Cd4 Mn1 Se1 Te4 (space group I-4) by HSE06 => calculated bandgap energy 1.85 eV
Cd2 O7 Sb2 (space group Fd-3m) by r2SCAN+rVV10 => calculated bandgap energy 1.35 eV
patronite VS4 by r2SCAN+rVV10 => calculated bandgap energy 1.37 eV; vs observed: band gap 1.0 eV (approximate)
N8 Ti1 Zr6 (space group Fm-3m) by r2SCAN => calculated bandgap energy 0.00 eV
Ga1 Gd2 Sn1 (space group Amm2) by r2SCAN => calculated bandgap energy 0.00 eV
Sb2 Sc5 Se1 (space group Pnma) by r2SCAN+rVV10 => calculated bandgap energy 0.00 eV
Hg1 La3 (space group P6_3/mmc) by r2SCAN => calculated bandgap energy 0.00 eV
Ba2CuO2Br (space group R-3m) by DD-RSH-CAM with spin-orbit coupling => calculated bandgap energy 5.39 eV
Y1 Zr5 (space group P-62m) by r2SCAN => calculated bandgap energy 0.00 eV
K2 Mg3 P4 Si1 (space group C222) by HSE06 => calculated bandgap energy 1.96 eV
Bi4 S3 Te3 (space group R3m) by HSE06+D3 => calculated bandgap energy 0.56 eV; vs observed: Bi2Te1.5S1.5 (alloy, R-3m): band gap 0.2 eV (ARPES at 10-80 K)
Sr15Cu8ZnIr8O48 (space group P1) by r2SCAN+U => calculated bandgap energy 0.55 eV
K2(NO2)(NO3) (space group P1) by HSE06 => calculated bandgap energy 4.23 eV
Mg3 S4 Zn1 (space group P-43m) by G0W0 with spin-orbit coupling => calculated bandgap energy 4.91 eV
Al1 Ti2 Zn2 (space group P4/m) by r2SCAN => calculated bandgap energy 0.00 eV
Fe5 O16 P4 (space group P-1) by HSE06 => calculated bandgap energy 1.44 eV